DFT results

| Formula | Symmetry | System | Method | Remark | Average volume per atom [Å³ per atom] | experimental value |
|---|---|---|---|---|---|---|
| BaAu | Pnma | uniaxial [010] strain of +1.5% | DFT-r2SCAN | - | 33 | unstrained BaAu (Pnma): volume 32.83 Å³/atom (diffraction) |
| chalcopyrite ZnGeAs2 | I-42d | - | DFT-PBEsol | - | 22 | volume 22.40 Å³/atom (diffraction) |
| CoNiP | P4/nmm | biaxial ε∥ = +1.5%, (100) plane | MACE-MPA-0 (machine-learned potential) | - | 11 | - |
| Cd6LaSc | P4/mmm | +1.6% biaxial strain in the (001) plane | DFT-r2SCAN | - | 23 | - |
| Mg2TaN3 | C2/c | -0.75% uniaxial strain along [010] | MACE-MPA-0 (machine-learned potential) | - | 12 | - |
| Mn3SnN | Cmcm | - | DFT-PBEsol | - | 12 | - |
| Ca2Sn4BiSb3 | Pm | at 8 gigapascals | DFT-PBEsol | - | 24 | - |
| YCo | Cmcm | uniaxial [100] strain of -1% | DFT-r2SCAN | - | 20 | - |
| hafnium oxide (HfO2) | Pbcn | uniaxial [001] strain of -1.5% | DFT-PBEsol | - | 12 | unstrained HfO2 (P21/c): volume 11.53 Å³/atom (diffraction) |
| C5H12O4 | I-4 | - | r2SCAN+D3(BJ) | - | 7 | volume 7.49 Å³/atom (15 K, diffraction) |
| HfTaNb2S8 | C2/m | biaxial ε∥ = +2%, (100) plane | rVV10 | - | 21 | - |
| LiHf2Cl6 | P-31m | - | DFT-HSE06 | - | 22 | - |
| carbonyl sulfide (COS) | R3m | - | vdW-DF3-opt1 | - | 20 | - |
| Mg4In3Sn | P4/mmm | - | MS1 | - | 23 | - |
| Sr2Pt4SnGeSi2 | P-4m2 | at 4 gigapascals | DFT-r2SCAN | - | 19 | - |
| Sr5Ag | P4/mmm | biaxial ε∥ = +1%, (100) plane | DFT (LDA) | - | 40 | - |
| InGa4P2As3 | Imm2 | biaxial ε∥ = -1.5%, (001) plane | PET-OMAD-S (machine-learned potential) | - | 22 | - |
| HfPt7 | Fm-3m | - | GFN1-xTB (tight binding) | - | 18 | - |
| La6TiNbBi10 | P-31m | biaxial ε∥ = +0.5%, (0001) plane | PET-OMAD-S (machine-learned potential) | - | 29 | - |
| CrMn3 | Pm-3m | - | MACE-MPA-0 (machine-learned potential) | - | 11 | - |
| MoCo3Si4 | R3 | biaxial ε∥ = +1.5%, (10-10) plane | MACE-MPA-0 (machine-learned potential) | - | 12 | - |
| ScCuTe2 | R-3m | - | SG4 | - | 23 | - |
| Ca3Ga3Si2SbO14 | P321 | biaxial ε∥ = +1.5%, (0001) plane | DFT-HSE06 | - | 13 | - |
| AgCu4NiSn2 | Pm | +1% biaxial strain in the (010) plane | WC | - | 15 | - |
| gamma-nitrogen | - | - | r2SCAN+D3(BJ) | doubtful: two programs disagree under rev-vdW-DF2 | 19 | - |
| Zr3NiGe2Si2 | Pmm2 | - | BEEF-vdW | - | 17 | - |
| CdAu2Ga | P63/mmc | - | DFT-r2SCAN | - | 19 | - |
| Rb3ErV2O8 | P-3m1 | - | PET-OMat-S (machine-learned potential) | not the ground state | 18 | - |
| C7H8N4S | P21 | - | HSE06+D3(BJ) | - | 10 | volume 10.49 Å³/atom (296 K, diffraction) |
| stannite copper cadmium germanium selenide | I-42m | biaxial ε∥ = -4.5%, (100) plane | DFT-HSE06 | - | 23 | - |
| ordered Hf1.5Zr1.5N | R32 | at 9 gigapascals | PET-MAD-S 1.6 (machine-learned potential) | - | 17 | - |
| Ni3Te2 | Cmcm | - | DFT-r2SCAN | - | 16 | Ni3Te2 (P21/m): volume 17.41 Å³/atom (diffraction) |